Computed values

Within DFT (PBEsol), Ti3In3Al2 in P-62m, #189 is found to have a cell volume per atom of 18 Å3/atom.
Ba2ZrTiN4 in P4mm, #99 (-1.2% (001) biaxial strain) was studied in MACE-MPA-0 (machine-learned potential), where its cell volume per atom equals 17 Å3/atom.
ZrTaAlC in P63mc, #186 was studied in DFT (r2SCAN), where its cell volume per atom equals 16 Å3/atom.
ScAlN2 in R3m, #160 (P = 4 GPa) was studied in DFT (LDA), where its cell volume per atom equals 12 Å3/atom.
Within DFT (PBEsol), Ba2Bi in I4/mmm, #139 is found to have a cell volume per atom of 43 Å3/atom.
Within DFT (PBEsol), CsCl-type CoSi in Pm-3m (-2.25% biaxial strain in the (001) plane) is found to have a cell volume per atom of 10 Å3/atom.
Within DFT (PBEsol), TiCrRu5Ir in Amm2, #38 (P = 4 GPa) is found to have a cell volume per atom of 13 Å3/atom.
Within r²SCAN+SOC, Hf2Ge in I4/mcm, #140 (uniaxial strain ε = +3% along [100]) is found to have a cell volume per atom of 19 Å3/atom.
Experiment gives NiAs2 (Pnnm) a volume of 16.29 Å³/atom (diffraction). rammelsbergite (NiAs2) in Pnnm, #58 was studied in DFT (LDA), where its cell volume per atom equals 16 Å3/atom.
NiAuIn4 in P4/mmm, #123 was studied in hybrid DFT (HSE06), where its cell volume per atom equals 22 Å3/atom.
ZrRuSn in P-62m, #189 was studied in DFT (PBEsol), where its cell volume per atom equals 18 Å3/atom.
Within DFT (r2SCAN), InScAl3N5 in R3m (+1.2% uniaxial strain along [0001]) is found to have a cell volume per atom of 12 Å3/atom.